[r²SCAN+rVV10] lead hafnium sulfide PbHfS3 (Pnma, #62): volume = 23 Å³/atom; vs measured: volume 23.40 Å³/atom (diffraction)